First-principles data

[MACE-MPA-0+D3(BJ) (machine-learned potential)] LuYO₃ in P3m1, No. 156: lowest zone-center optical phonon frequency (negative if imaginary) = 116.0 1/cm
[PBE+D3(BJ)] Pb₂CaI₆ in P3m1, No. 156, biaxially strained by -0.75% in the (0001) plane: volume per atom = 41 Å³/atom
[r2SCAN] Ti₂N₂O in Cmc2₁, No. 36: lowest zone-center optical phonon frequency (negative if imaginary) = 116.2 1/cm
[PBEsol] TaWN₂ in Cm, No. 8, biaxially strained by +1.6% in the (001) plane: calculated energy band gap = 0.0 eV
[PBE+D3(BJ)] ordered W₀.₂₅Mo₀.₇₅Te₂ in Pm, No. 6: volume per atom = 24 Å³/atom
[r2SCAN] Lu₃C₂I in P-3m1, No. 164 (remark: doubtful): hole effective mass m_h* harmonically averaged over directions = 0.378 m_e
[PBEsol] TaMoSe₄ in P-6m2, No. 187: density of states N(E) averaged over approximately E_F ± 0.2 eV = 0.438 states/eV per atom
[PBE] BaNaAgSnSe₄ in C2, No. 5, under 2 GPa pressure: a-axis lattice constant = 10.48 angstrom, b-axis length = 8.165 angstrom, lattice parameter c = 7.423 angstrom, density = 5.182 g/cm³, mean NN distance = 2.705 angstrom
[AM05] W₃Ag in P2/m, No. 10: volume per atom = 16 Å³/atom
[r2SCAN] manganese ditelluride in Fd-3m, No. 227 (remark: doubtful: it includes the strain energy of another functional's geometry): E_form = -0.4 eV/atom; vs experimental value: MnTe2 (Pa-3): formation enthalpy = -30 kcal/mol (298 K)
[PBE] VTaC₂ in P-6, No. 174, biaxially strained by -2.4% in the (11-20) plane (remark: doubtful: the average over energy may be far from the value at the Fermi level itself, and can even change the other way): density of states N(E) averaged over approximately E_F ± 0.4 eV = 0.566 states/eV per atom
[PET-OMAD-S (machine-learned potential)] AuSn₄ in Ccce, No. 68, [001] axis strained uniaxially by +2.4%: volume per atom = 25 Å³/atom; vs experimental value: unstrained AuSn4 (Aea2): volume = 24.84 Å³/atom (diffraction)
[PET-MAD-S 1.6 (machine-learned potential)] Sc3Ga2N5 in I4/mmm: E_form = -1.4 eV/atom
[PBEsol] vanadium dioxide in I4₁/amd, No. 141 (remark: doubtful): volume per atom = 11 Å³/atom; vs experimental value: VO2 (P21/c): volume = 9.84 Å³/atom (diffraction)
[PBEsol] ordered Mg₀.₇₅Zn₀.₂₅O in Pm-3m, No. 221, +2.4% strain along [111], no Poisson relaxation: mean NN distance = 2.131 angstrom, minimum first-shell distance around O = 2.131 angstrom, maximum distance from O to its first-shell neighbors = 2.131 angstrom
[GW (G₀W₀@LDA)] 2H-tungsten ditelluride: calculated energy band gap = 1.2 eV; vs experimental value: WTe2 (1T' monolayer, Pmn21): band gap = 0.06 eV (monolayer, film, ARPES)